Calculations on CdRhTe (No. 216) with HSE06 yield a calculated VBM–CBM gap of 0.00 eV. Calculations on YCo (P63/mmc) (on the lattice of YRu) with r2SCAN yield an electronic DOS in a window of about ±0.2 eV centered on the Fermi energy of 0.531 states/eV per atom, an average Fermi velocity of 4.910 10⁵ m/s, a spin polarisation near the Fermi level of -3.02 % and a highest spin moment of any atom of 1.396 μB. With SCAN+rVV10, we obtain for Te3As4 (No. 166) ((0001) biaxial strain, ε = -1.2%) an electronic DOS in a window of about ±0.2 eV centered on the Fermi energy of 0.112 states/eV per atom, an elastic strain energy of 2.526 meV per atom and a mean in-plane normal stress in the tension-positive convention of -1.366 GPa. Calculations on KBaTa2O6 (No. 225) with PBEsol yield a cell volume per atom of 13.1 A^3/atom. With HSE06, we obtain for TaRh2Al5 (No. 139) (at 6 gigapascals) a bulk modulus of 188 GPa. Calculations on Na2AuGaF6 (C2/m) (on the lattice of Ag2AuGaF6) with PBEsol yield an arithmetic mean of the Voigt and Reuss shear moduli of 15.50 GPa, a Young's modulus (Voigt–Reuss–Hill average) of 39.67 GPa, a Poisson's ratio (Hill) of 0.279, a longitudinal wave speed cL in a polycrystal of 3.159 km s⁻¹ and a polycrystalline shear wave velocity of 1.748 km s⁻¹. Calculations on Sc4TiCd5 (No. 123) with MACE-MPA-0 (machine-learned potential) yield a bulk modulus of 67 GPa. With CHGNet 0.3.0 (machine-learned potential), we obtain for Sr2MnReO6 (No. 225) a cell volume per atom of 13.4 A^3/atom. Calculations on Y2Co5P2 (No. 123) (under biaxial strain of +3% in the (001) plane, other dimensions fixed) with MGGAC yield an electronic DOS in a window of about ±0.2 eV centered on the Fermi energy of 0.629 states/eV per atom, a spin polarisation near the Fermi level of -50.33 % and a highest spin moment of any atom of 1.603 μB. With r2SCAN0, we obtain for monoclinic Cu2GeS3 a calculated VBM–CBM gap of 2.26 eV. In the lab, Cu2GeS3 (Cc) shows a band gap of 1.59 eV (exciton photoluminescence). Calculations on ordered Mg0.2Cd0.4Hg0.4Se (No. 119) ((001) biaxial strain, ε = +1.6%) with PET-OMAD-S (machine-learned potential) yield an elastic strain energy of 1.601 meV per atom and a mean in-plane normal stress in the tension-positive convention of 0.583 GPa. With r2SCAN, we obtain for Fe3Al (No. 225) (uniaxial strain ε = -0.75% along [110]) (remark: doubtful: the cells may differ in a second way, such as a distortion that only some of them made, so their differences needn't come from the stated change) a magnetic moment of 1.85 μ_B/atom. In the lab, unstrained Fe3Al (Fm-3m) shows a saturation moment per atom of 1.3 μB. Calculations on Ba2Al7Sn (No. 115) with optPBE-vdW yield a ΔEf of -0.33 eV per atom. With HSE06, we obtain for Ta5C3Sb2 (No. 166) a ΔEf of -0.44 eV per atom. Calculations on Xe (No. 229) (at 1.5 gigapascals) with rVV10 yield a threshold energy for strong absorption (10 per micrometer) of 6.770 eV, a power reflection coefficient at 589 nm of 8.128 %, an optical constant n at 589 nm of 1.798, an absorption index k at 589 nm of 0.000, an optical constant n at 193 nm of 2.352 and an absorption index k at 193 nm of 0.106. When Xe (solid, Fm-3m) at ambient pressure is measured, the refractive index is 1.485 (at 589 nm, 80 K). With HSE06, we obtain for V2O5 (No. 55) a calculated VBM–CBM gap of 2.50 eV. When V2O5 (orthorhombic Pmmn) is measured, the optical gap is 2.08 eV (powder, 300 K, UV-vis diffuse reflectance).